First-principles data

monoclinic MnFe2PtPd2 [C2/m]; PET-OMat-S (machine-learned potential); volume per atom 14.3 A^3/atom
monoclinic Ga2AlAs3 [Cm]; DFT (LDA); hole effective mass mh* harmonically averaged over directions 0.103 m0
FeB-type hafnium monosilicide; DFT (LDA); volume per atom 16.4 A^3/atom; vs experimental value: volume = 16.97 Å³/atom (diffraction)
tetragonal ErMoO4 [I4_1/amd]; MACE-MPA-0 (machine-learned potential); elastic stiffness coefficient c44 27.69 GPa; VRH Poisson's ratio 0.396; longitudinal sound speed in the polycrystalline material 5.074 km s⁻¹; transverse elastic wave velocity in the polycrystal 2.102 km s⁻¹; θD^el 289.4 K
orthorhombic CrTiH5 [Immm]; DFT (r2SCAN) (remark: doubtful); spin polarization P close to the Fermi level -48.96 %; largest local magnetic moment (spin contribution) 2.617 Bohr magnetons
rhombohedral C3H12AlN [R3m]; rev-vdW-DF2; calculated direct gap Eg,dir 5.403 eV
tetragonal ordered Sn0.5Ge0.5O2 [I4_1/amd]; rigid-ion Morse (force field); arithmetic mean of the Voigt and Reuss shear moduli 58.93 GPa; Young's modulus (Voigt–Reuss–Hill average) 160.8 GPa; elastic stiffness coefficient c11 293.8 GPa; elastic stiffness coefficient c12 214.1 GPa; elastic stiffness coefficient c13 124.3 GPa; elastic stiffness coefficient c33 281.3 GPa
tetragonal Ti8CuPdZn2 [I4/mmm]; PET-OMAD-S (machine-learned potential); volume per atom 15.5 A^3/atom
tetragonal FePd8 [I4/mmm], magnetic moments reversed on every other (110) plane; DFT (r2SCAN); magnetic moment 0.00 μB per atom
orthorhombic ordered PbS0.25Se0.5Te0.25 [Imma], Imma ordered phase, 46% dissimilar pairs; DFT-PBEsol; E_f -0.48 eV atom⁻¹
tetragonal FePd2Ni5 [I4/mmm], at a pressure of 3 GPa; DFT-PBEsol; ΔV/V -1.337 %
Sr3CaO12 [C2]; HSE06+BSE; lowest direct exciton binding energy 2.691 eV
triclinic C7H7Cl2CuN7 [P-1], at a pressure of 3 GPa; rVV10; volume per atom 10.2 A^3/atom; vs experimental value: C7H7Cl2CuN7 (P-1) at ambient pressure: volume = 12.40 Å³/atom (173 K, diffraction)
rhombohedral Sn2PSe2 [R-3m]; rev-vdW-DF2; electronic density of states near the Fermi level (within about 0.2 eV) 0.266 states/eV per atom
orthorhombic ZnSiSbP [I2_12_12_1], same cell size and shape as ZnSiSbAs; hybrid DFT (HSE06); calculated direct gap Eg,dir 1.079 eV
SrCu [P63/mmc]; DFT (r2SCAN); bulk modulus B0 26 GPa
tetragonal TaGeNi12Ga2 [I4/mmm]; DFT (r2SCAN); volume per atom 11.3 A^3/atom
monoclinic ordered CsAlSe1.5S0.5 [Pm]; DFT-PBEsol (remark: without LO-TO splitting); highest optical phonon frequency at Γ 472 1/cm
cubic Ba3SnO5 [P-43m], same cell size and shape as Ba3GeO5; DFT (r2SCAN) (remark: doubtful); hole effective mass mh* harmonically averaged over directions 1.061 m0
C22H8NiO6S12 [P21/c], at 3 GPa; DFT (LDA); calculated direct gap Eg,dir 0.448 eV
MgLa4Ag2Zn [R-3m]; r²SCAN+D3(BJ); volume per atom 27.6 A^3/atom
orthorhombic V3Nb [Cmcm]; MS-B86bl; electronic density of states near the Fermi level (within about 0.2 eV) 1.647 states/eV per atom
trigonal CaTiN2O8 [P-3]; DFT (r2SCAN); θD^el 590.8 K
NaLiSc2S4 [P3m1], -4.5% biaxial strain in the (0001) plane; DFT-PBEsol; effective mass of electrons 0.63 m0